Computed values

HfZrNbN3 (Imm2), neutral Nb on the Hf site (Nb_{Hf}), 30-atom cell | r2SCAN | N(E) within ~0.4 eV of EF 0.307 states/eV per atom
ZrMoTe8 (P422), (1 0 0) face, 19.4 Å film | vdW-DF-C09 | N(E) within ~0.2 eV of EF 0.559 states/eV per atom
AuZnP3 (C2/m) | PBE (remark: doubtful: it includes the strain energy of another functional's geometry) | formation energy per atom -0.03 eV/atom
SrTe (strontium telluride), (110) film, about 9 Å thick, with Ba for the outermost Sr | LDA | EA 2.00 eV
NaSi2 (P4132), (0 0 1) face, 6.4 Å film | PBEsol | mean NN distance 2.548 angstrom | z_max − z_min of the slab's atomic positions 5.662 angstrom | shortest interatomic distance 2.266 angstrom
Li2Mg (Cmcm), neutral vacant Mg site (Va_{Mg}), 36-atom cell | r2SCAN | N(E) within ~0.4 eV of EF 0.452 states/eV per atom
SnGeBi4Se8 (Cm), sheet, 1 layer | r²SCAN+D3(BJ) (remark: doubtful: the gap is so narrow that the bands may be crossed or inverted) | calculated band gap 0.13 eV
Si (silicon), (0 0 1) face, 6.8 Å film, hydrogen-capped | PBEsol | calculated Eg (direct) 1.556 eV [experimental value: bulk Si (Fd-3m): smallest direct gap = 3.48 eV]
InGaAlN3 (P21), (0 0 1) face, 9.8 Å film | PBE | EA 4.45 eV
C40 tantalum disilicide, (0001) face, 11.0 Å film | PBE | mean NN distance 2.594 angstrom | z_max − z_min of the slab's atomic positions 8.995 angstrom | shortest interatomic distance 2.541 angstrom
TaRu (R-3m), (11-20) face, 5.8 Å film | LDA (remark: doubtful: it includes the strain energy of another functional's geometry) | surface energy per unit area 2.63 J/m²
rock-salt AlAs (Fm-3m), (001) surface, 7.9 Å film | PBE (remark: doubtful: it includes the strain energy of another functional's geometry) | surface energy per unit area 0.47 J/m²
ordered AlP0.5Sb0.5 (R3m), (11-20) face, 8.3 Å film | PBEsol | calculated band gap 0.93 eV
GaS (gallium(II) sulfide), neutral S on the Ga site (S_{Ga}) in a sheet, 36-atom cell | PBE (remark: doubtful) | EA 5.68 eV
AuCrO2 (C2/m), neutral vacant Cr site (Va_{Cr}), 32-atom cell, from the pure elements | LDA | defect formation enthalpy ΔHf 3.14 eV
rock-salt PbTe (Fm-3m), (001) surface, 16.1 Å film | rev-vdW-DF2 | EA 3.93 eV [experimental value: PbTe (Fm-3m): electron affinity = 4.6 eV]
graphite (carbon) (P63/mmc) | r²SCAN+rVV10 | mean atomic volume 8.7 Å³ per atom [experimental value: volume = 8.82 Å³/atom (diffraction)]
Li2ZrWO6 (R3), V substituting for W, 1 in 4 | BLYP | total magnetic moment per cell 1 Bohr magnetons | largest atomic spin magnetic moment 0.218 Bohr magnetons
VTiCN (R3m), (11-20) face, 5.9 Å film | MACE-MPA-0 (machine-learned potential) | surface energy per unit area 2.51 J/m²
TlCl (Fm-3m) | PBE | mean atomic volume 34.6 Å³ per atom [experimental value: TlCl (Pm-3m): volume = 29.68 Å³/atom (diffraction)]
CeAgSb2 (P4/nmm) | PET-OMat-S (machine-learned potential) | mean atomic volume 25.5 Å³ per atom [experimental value: volume = 25.53 Å³/atom (diffraction)]
LiCuS (P42/mmc), (1 0 1) face, 9.5 Å film | PBE+D3 | IP 3.42 eV
YScAlN3 (P1), Zr-on-Sc substitution (Zr_{Sc}) (site 2 of 2), 1 in 4 | LDA (remark: doubtful: it includes the strain energy of another functional's geometry) | substitution energy E_sub 0.12 eV
BiVO4 (bismuth vanadate) (P4/nbm), (1 0 0) face, 5.6 Å film | r²SCAN+rVV10 | IP 7.83 eV